Computed values

evGW0@r2SCAN gives BaSrTi2Sn4O12 (I4mm) (+2% biaxial strain in the (001) plane) a calculated smallest direct gap of 3.708 eV.
LDA+SOC predicts that Y2S3 (P-3m1) has a calculated smallest direct gap of 1.799 eV. Experiment gives Y2S3 (monoclinic, P21/m) a band gap of 2.58 eV.
r2SCANh gives tetragonal CuGaCl$_4$ (I$\bar{4}$) a calculated smallest direct gap of 3.438 eV.
HSE06@PBE gives boron subarsenide (B$_6$As) (+1.5% shear deformation between [0001] and [11$\bar{2}$0]) a calculated smallest direct gap of 3.532 eV. As measured, B6As (R-3m) has a smallest direct gap of 3.46 eV (film, room-temperature spectroscopic ellipsometry).
GW (G0W0@r2SCAN) gives orthorhombic ordered CdS$_{0.25}$Se$_{0.5}$Te$_{0.25}$ (Amm2) (pressure: 8 GPa) a calculated smallest direct gap of 1.307 eV.
PBEsol+D3(BJ) gives 21H-SiC (under biaxial strain of +2% in the (0001) plane) a calculated smallest direct gap of 2.583 eV. In the lab, unstrained SiC (3C, F-43m) shows a smallest direct gap of 6.0 eV (298 K).
evGW0@r2SCAN predicts that δ-VPO$_5$ (uniaxial [001] strain of -1%) has a calculated smallest direct gap of 4.485 eV.
rev-vdW-DF2 gives monoclinic InGeS$_3$ (C2/m) (pressure: 0.5 GPa) a calculated smallest direct gap of 0.841 eV.
GW (G0W0@HSE06) predicts that cubic ordered Cd$_{0.75}$Zn$_{0.25}$S (P$\bar{4}$3m) has a calculated smallest direct gap of 2.718 eV.
MGGAC predicts that rhombohedral perovskite LaAlO$_3$ (+2.4% shear deformation between [1$\bar{1}$00] and [11$\bar{2}$0]) has a calculated smallest direct gap of 4.448 eV. As measured, unstrained LaAlO3 (R-3c) has a band gap of 5.6 eV (single crystal, optical measurement).
PBE0 predicts that monoclinic AgTaI$_6$ (C2/m) (remark: doubtful) has a calculated smallest direct gap of 1.579 eV.
DD-r2SCANH gives rock-salt TlCl (Fm-3m) (+2% biaxial strain in the (110) plane, other dimensions held) a calculated smallest direct gap of 3.857 eV. Measurements on unstrained TlCl (Pm-3m) find a smallest direct gap of 3.42 eV.
QSGW predicts that orthorhombic ordered Ga$_{0.5}$In$_{0.5}$P$_{0.5}$As$_{0.5}$ (Pmm2) (pressure: 1 GPa) has a calculated smallest direct gap of 1.567 eV.
HSE06 predicts that orthorhombic Na$_3$ClI$_2$ (Imm2) has a calculated smallest direct gap of 4.628 eV.
DSH gives rhombohedral CsSrCaO$_6$Br (R3) a calculated smallest direct gap of 5.306 eV.
HSE06 gives rhombohedral ordered RuSi$_{0.75}$Ge$_{0.25}$ (R3) a calculated smallest direct gap of 0.838 eV.
HSE06 gives Ba4Sr3MgGe4 (Pm) (on the lattice of Ba4Sr3MgSi4) a calculated smallest direct gap of 0.490 eV.
vdW-DF3-opt2 gives trigonal AsSeBr (P3m1) a calculated smallest direct gap of 1.168 eV.
HSE06 gives orthorhombic ScInSi$_2$O$_7$ (Imma) (under biaxial strain of -3% in the (001) plane) a calculated smallest direct gap of 5.312 eV.
HSE06+D3 gives CBrN (Pmmn) (on the lattice of CIN) a calculated smallest direct gap of 6.581 eV.
DD-RSH-CAM gives NaScAsH (P63mc) (on the lattice of NaAlAsH) a calculated smallest direct gap of 2.779 eV.
rSCAN gives argyrodite Li$_6$PO$_5$Cl a calculated smallest direct gap of 6.287 eV.
GW (G0W0@HSE06) gives monoclinic TlGaCl$_6$ (C2) a calculated smallest direct gap of 5.013 eV and a median energy of the optical transitions of 11.00 eV.
HSE06 gives tetragonal Rb$_2$AuBr$_7$ (I4/mmm) a calculated smallest direct gap of 2.222 eV and a hole mass (harmonic mean over directions) of 0.779 m_e.
GW (G0W0@HSE06) gives Cu2InBTe4 (I-4) a calculated smallest direct gap of 1.718 eV.
HSEsol gives tetragonal AgAlTe$_2$ (I$\bar{4}$2d) (under biaxial strain of -1.5% in the (100) plane) a calculated smallest direct gap of 2.012 eV. Measurements on unstrained AgAlTe2 (I-42d) find a band gap of 2.27 eV (300 K, room-temperature measurement quoted from Tell et al.).
PBEsol predicts that trigonal InGa$_2$Al$_3$As$_6$ (P3m1) (uniaxial [11$\bar{2}$0] strain of +0.8%) has a calculated smallest direct gap of 0.504 eV.
HSE06 predicts that Ag3PSe4 (Pmn21) (+0.8% biaxial strain in the (100) plane) (remark: doubtful: this method may have relaxed the cell to another structure than the given one) has a calculated smallest direct gap of 1.311 eV, an energy relative to the unstrained cell of 0.736 meV/atom and a mean in-plane stress, positive in tension of 0.522 GPa.
r²SCAN gives tetragonal Ba$_2$TiSnO$_6$ (P4/mmm) (uniaxial [001] strain of +0.75%) a calculated smallest direct gap of 2.479 eV.
r2SCAN+D3(BJ) predicts that orthorhombic C$_2$N$_2$ (Pbca) (under biaxial strain of +1% in the (001) plane) has a calculated smallest direct gap of 4.768 eV.
r2SCAN0 predicts that Li5PSe (P4/mmm) (on the lattice of Li5PS) has a calculated smallest direct gap of 3.759 eV.
CAM-B3LYP predicts that monoclinic TeAsI (P2$_1$/m) (under biaxial strain of +2.4% in the (100) plane) has a calculated smallest direct gap of 3.444 eV.